tungsten molybdenum silicide (WMo2Si6) [C222], uniaxial strain ∥ [010]: -0.8%; PET-OMAD-S+D3(BJ) (machine-learned potential); V/N 12.8 Å3/atom
PbBrI [P3m1], +1.6% biaxial strain parallel to (0001); r²SCAN+rVV10; calculated band-gap energy 2.65 eV
ordered In0.25Ga0.75Se0.75S0.25 [P3m1], +2.4% biaxial strain parallel to (0001), zero out-of-plane strain; HSE06@PBE; calculated lowest direct bandgap 1.043 eV
LiBiHfTiO6 [F-43m], under 3 GPa pressure; HSEsol; calculated lowest direct bandgap 2.459 eV
potassium niobium selenide (KNbSe2) [P63/mmc], -3% biaxial strain parallel to (0001), zero out-of-plane strain; PW91; calculated lowest direct bandgap 1.368 eV
Ta2W2CN3 [Cm]; LAK; DOS within ~0.2 eV of EF 0.436 states/eV per atom
In6NP5 [C222]; mBJ; electron effective mass m* 0.09 m0
LaYAlGaO6 [R3], +3% biaxial strain parallel to (0001); SevenNet-0+D3(BJ) (machine-learned potential); V/N 11.6 Å3/atom
ordered Hf0.5Zr0.5F4 [C222]; PBE+D3(BJ) (remark: doubtful); electron effective mass m* 4.85 m0
barium manganese antimonide (BaMnSb2) [I4/mmm], under 1.5 GPa pressure; r²SCAN+rVV10; maximum spin magnetic moment on a single atom 4.068 Bohr magnetons [measured: BaMnSb2 (I4/mmm): ordered moment = 3.95 μB (for Mn, at 4 K, by neutron diffraction, on a single crystal)]
Mg2Zn3O5 [I-4m2]; rigid-ion Morse (force field); V/N 11.8 Å3/atom
ordered Ge0.5Si0.5O2 [Cmmm], -0.75% biaxial strain parallel to (001); PET-OMat-S (machine-learned potential); strain energy Es 1.220 meV/atom; mean in-plane normal stress in the tension-positive convention -2.992 GPa
NbSiC2 [R3m]; PET-OMAD-S (machine-learned potential); V/N 12.2 Å3/atom
δ-MgB2H8; r²SCAN; directionally averaged hole effective mass (harmonic mean) 1.921 m0
Ti6CN5 [P2/m], +2.4% biaxial strain parallel to (001); CHGNet 0.3.0 (machine-learned potential); strain energy Es 10.14 meV/atom; mean in-plane normal stress in the tension-positive convention 7.002 GPa
PbSiGe2 [P-4m2]; SevenNet-l3i5 (machine-learned potential); ΔHf 0.16 eV atom⁻¹
ReNi4 intermetallic [I4/m]; r²SCAN (remark: doubtful); DOS within ~0.2 eV of EF 0.554 states/eV per atom
cubic double perovskite Ba2CaMoO6; PET-MAD-S 1.6 (machine-learned potential); bulk modulus 116 GPa
cobalt nickel silicide (CoNiSi) [F-43m]; GGA-PBEsol; ΔHf -0.08 eV atom⁻¹
orthorhombic tridymite (SiO2) [C2221]; non-SCC DFTB (tight binding); V/N 13.9 Å3/atom [measured: volume = 15.08 Å³/atom (diffraction)]
yttrium gallium aluminum nitride (YGaAl2N4) [P3m1]; GGA-PBEsol; crystal density 4.514 g cm⁻³; average nearest-neighbor distance ⟨dNN⟩ 1.947 Å; cell length a 3.273 Å; c 10.65 Å; average of the 4 shortest interatomic distances from the Y site 2.166 Å
ordered Ba0.5Sr0.5ZrO3 [Amm2], uniaxial strain ∥ [001]: +2.4%; SevenNet-0 (machine-learned potential); strain energy Es 4.679 meV/atom; longitudinal stress in uniaxial tension (+) or compression (−) 4.090 GPa
PtCo6CuAl8 [Pmmm]; SevenNet-l3i5 (machine-learned potential); ΔHf -0.65 eV atom⁻¹
Co4ZnPb intermetallic [P-6m2]; optB88-vdW; net spin moment 0.78 μB per atom